First-principles data

r2SCAN+U predicts that Li2FeSiO4 [Pc, No. 7] has an energy of formation of -2.48 eV/atom.

HSEsol predicts that CsIn4Br5 [I4/mmm, No. 139] has an energy of formation of -0.88 eV/atom.

HSE06 hybrid DFT gives TiO2 [Fd-3m, No. 227] a theoretical least direct gap of 5.00 eV, a density of 1.85 g/cm³ and an energy above competing phases of 62 meV/atom. As measured, TiO2 (anatase, I41/amd) has a smallest direct gap of 3.98 eV (experiment quoted from earlier work). As measured, TiO2 (tetragonal) has a density of 4.25 g/cm³ (theoretical (fully dense)).

r2SCAN meta-GGA gives Sr2Ga2B2O5(BO3)2 [C2, No. 5] an energy of formation of -2.59 eV/atom.

r2SCAN meta-GGA gives NiBeB [Pnma, No. 62] (spin-paired calculation) a shear modulus of 93 GPa and a Young's modulus of 240 GPa.

DFT (PBE) gives ZrMnGe [Pnma] an energy of formation of -0.58 eV/atom.

r2SCAN meta-GGA predicts that SrMgMnBi2 [P-3m1, No. 164] has a volume of 31.1 Å³/atom.

r2SCAN+rVV10 gives PdZr2S4 [P-3m1, No. 164] a density of 4.77 g/cm³, an energy above competing phases of 25 meV/atom, a cohesive energy of 5.62 eV/atom and a states at Fermi level of 0.01 per eV per atom.

r2SCAN meta-GGA predicts that ZnBe5N4 [P-3m1, No. 164] has a density of 3.67 g/cm³, an energy above competing phases of 78 meV/atom and a cohesive energy of 4.91 eV/atom.

DFT (PBE) gives EuMgSi [Pnma] a volume of 23.7 Å³/atom.

r2SCAN+rVV10 predicts that Hg4CdO5 [C2] has an energy of formation of -0.56 eV/atom.

r2SCAN+rVV10 predicts that MnNi2P [Cmcm, No. 63] has a volume of 11.7 Å³/atom.

r2SCAN meta-GGA gives RbMnO4 [Pnma, No. 62] a density of 3.31 g/cm³, an energy above competing phases of 11 meV/atom and a cohesive energy of 4.13 eV/atom. Measurements on it find a density of 3.24 g/cm³.

DFT (PBE) predicts that CsNaO [P63mc] has a volume of 25.8 Å³/atom.

r2SCAN meta-GGA gives ScTaO4 [P2_12_12, No. 18] a net moment of 0.00 μB/atom.

r2SCAN+U gives layered LiCrO2 [R-3m] a density of 4.33 g/cm³ and an energy above competing phases of -139 meV/atom.

r2SCAN meta-GGA predicts that KLaHf2O6 [I-42m, No. 121] has a net moment of 0.00 μB/atom.

HSE06 hybrid DFT gives BiCd2I7 [R-3, No. 148] a theoretical least direct gap of 3.04 eV.

r2SCAN meta-GGA predicts that MnPdHg8 [Pm-3m] has a net moment of 0.00 μB/atom.

r2SCAN meta-GGA gives FeSbO3 [C2/c, No. 15] a largest atomic moment of 3.50 μB, a magnetisation of 0.00 T and a lead of parallel spins over the best other order of -350 meV per magnetic atom.

r2SCAN+rVV10 predicts that BiInO3 [Pnma, No. 62] has a density of 9.08 g/cm³, an energy above competing phases of 23 meV/atom and a cohesive energy of 4.35 eV/atom.

DFT (PBE) predicts that Cs4PbMnS4 [I222, No. 23] has a largest atomic moment of 4.04 μB, a magnetisation of 0.00 T and a lead of parallel spins over the best other order of -1 meV per magnetic atom.

r2SCAN+rVV10 predicts that MgPSe3 [R-3, No. 148] has a net moment of 0.00 μB/atom.

r2SCAN meta-GGA predicts that BeTaN2 [P63mc] has a density of 9.53 g/cm³, an energy above competing phases of 165 meV/atom, a cohesive energy of 6.44 eV/atom and a states at Fermi level of 0.44 per eV per atom.

HSE06 hybrid DFT predicts that CsPbCl3 [I4/mcm, No. 140] has a theoretical least direct gap of 2.93 eV.

r2SCAN meta-GGA gives Ag2TcBr6 [Fm-3m] a net moment of 0.00 μB/atom.

HSEsol gives AgAuS [Cmcm] a theoretical least direct gap of 1.40 eV and a density of 8.70 g/cm³. Experiment gives AgAuS (petrovskaite) a density of 9.44 g/cm³ (X-ray density).

r2SCAN meta-GGA predicts that ordered Hf0.5Ti0.5NiIr2 [I4/mmm, No. 139] has an energy of formation of -0.68 eV/atom.

HSE06 hybrid DFT gives Ag2O3 [Fdd2] (no spin) a volume of 12.7 Å³/atom. Experimentally, Ag2O3 (Fdd2) has a volume of 12.36 Å³/atom (diffraction).

r2SCAN meta-GGA predicts that A-site-ordered perovskite LaCu3Mn4O12 has a net moment of 0.50 μB/atom.

r2SCAN+U gives MgNi6O7 [R-3, No. 148] a volume of 9.2 Å³/atom.

r2SCAN meta-GGA gives VMoB4 [R-3m] a shear modulus of 244 GPa and a Young's modulus of 578 GPa.